Computed values

Crystal	Symmetry	Case	Method	Result	measured
Pb4SnSe3Te2	Cm	-	PET-OMAD-S (machine-learned potential)	Hill-averaged shear modulus GH 19.76 GPa; Hill-averaged Young's modulus 51.77 GPa; Poisson's ratio (Hill) 0.310; polycrystalline longitudinal sound velocity 2.995 km s⁻¹; S-wave velocity of the polycrystalline material 1.573 km s⁻¹; elastic Debye temperature θD 168.7 K	-
Fe2AuGa	Fm-3m, cubic	-	DFT (LDA)	average DOS within approximately ±0.2 eV of the Fermi level 0.968 states/eV per atom; avg. Fermi velocity vF 3.041 10⁵ m/s; degree of spin polarisation around EF -55.82 %; maximum atom-resolved spin moment 2.232 μB	-
Zn3SSeTe	P3m1, trigonal	(0001) biaxial strain, ε = +1.5%	HSE06@PBE	calculated E_gap 1.1 eV	-
AgInI2	I4/mcm, tetragonal	(110) biaxial strain, ε = -1%	DFT (PBEsol)	ΔE vs. the undeformed cell 0.836 meV per atom; average in-plane stress (σxx + σyy)/2 (tensile > 0) -0.424 GPa	-
chalcopyrite MgSiN2	-	-	DFT (PBEsol)	K0 179 GPa	MgSiN2 (Pna21): bulk modulus 184 GPa (powder)
NaCdP	P63mc, hexagonal	-	DFT (PBEsol)	K0 33 GPa	-
LaPd	Cmcm	-	DFT (r2SCAN)	ρ 7.947 g/cm3; mean nearest-neighbour distance 3.056 angstrom; lattice parameter a 3.981 angstrom; unit cell dimension b 11.10 angstrom; unit-cell edge length c 4.642 angstrom; average Pd-site bond length (9 nearest neighbors) 3.098 angstrom	a = 3.947, b = 11.036, c = 4.663 Å (Guinier powder diffraction, on the paper's own axes)
Sr2ZrTiO6	P4/mmm, tetragonal	-	MACE-MPA-0 (machine-learned potential)	volume per atom 14 Å³/atom	-